First-principles data

Ba3Ti2O7 (Fmm2, #42), -2.25% strain applied along the [010] axis by r2SCAN+D3(BJ)+SOC -> atomic volume 14.1 Å3/atom
Sr2CdO3 (I4/mmm, #139), 8 GPa by PBEsol -> atomic volume 14.5 Å3/atom
alpha-WO3 (P4/nmm, #129), ε_biax = -3.6% in the (100) plane by MS-PBEl (remark: doubtful: the cell's symmetry or starting geometry may have kept it from a lower structure) -> atomic volume 13.8 Å3/atom; vs expt.: unstrained WO3 (P4/nmm): volume 13.83 Å³/atom (diffraction)
Li2BaSrSb2 (P-3m1, #164) by HSE06 -> atomic volume 29.8 Å3/atom
Fe4CoGa (P4/mmm) by PET-OMat-S (machine-learned potential) -> atomic volume 11.8 Å3/atom
Co2ZrGe2 (I4/mmm), +1.6% biaxial strain in the (110) plane by HSE06 -> atomic volume 14.5 Å3/atom
CuBC4N4 (P-43m, #215) by r2SCAN+D3(BJ) -> atomic volume 15.5 Å3/atom
WTiMo2Te8 (Pmm2, #25) by rVV10 -> atomic volume 26.9 Å3/atom
ZrNiCuIn (F-43m, #216) by rSCAN -> atomic volume 15.8 Å3/atom
Cl (R-3m, #166) by PET-MAD-S 1.6+D3(BJ) (machine-learned potential) -> atomic volume 27.8 Å3/atom; vs expt.: Cl (Cmce): volume 29.12 Å³/atom (160 K, diffraction)
BaPbWO6 (P312), at 4 GPa by PBEsol -> atomic volume 15.4 Å3/atom
Ga2AlN3 (P3m1, #156), 10 GPa by r²SCAN -> atomic volume 10.6 Å3/atom
Pb4SSe2Te (R3m, #160), ε_biax = +1.5% in the (11-20) plane by r²SCAN -> atomic volume 30.6 Å3/atom
LiVTe2 (P6_3/mmc, #194) by PBEsol -> atomic volume 20.8 Å3/atom
Ra2ZrSnO6 (Fm-3m, #225) by LDA -> atomic volume 14.3 Å3/atom
HfGe3Zr4N2 (Fmmm, #69) by r2SCAN+SOC -> atomic volume 17.6 Å3/atom